Compound	Space group	Case	Theory	Remark	Calculated VBM–CBM gap [eV]	experiment
Ba2CaO3	Immm	on the lattice of Ba2SrO3	DD-r2SCANH	-	4.47	-
γ-TaNO	-	under uniaxial strain of -4.5% in the [001] direction	SCAN+rVV10	-	2.59	unstrained TaNO (C2/m): optical gap = 2.15 eV (roughly, at an unstated temperature)
InGaS2Se	Cm	biaxially strained by +0.75% in the (001) plane	vdW-DF-C09	-	0.38	-
GeSi7	I-42m	biaxially strained by +3% in the (001) plane	HSE	-	0.65	-
CoCd2O3	Cc	-	HSE	not the ground state; doubtful	0.38	-
In2Si2O7	C2/m	-	AM05	-	2.64	-
Ca2AsH	P-3m1	-	B3PW91	-	1.72	-
Al5NP3As	R3m	fixed Ga5NP3As cell	revM06	-	2.21	-
Sc2Ni2Si	Immm	-2.25% biaxial strain in (001), no Poisson relaxation	r²SCAN	-	0.00	-
SrCa3Ge4	Cm	under uniaxial strain of +2% in the [100] direction	HSE12s	-	0.00	-
MgPbSe2	Pmn21	-	GGA-PBEsol	-	0.69	-
Ta3Ti3N4	P4mm	-	HSE	-	0.00	-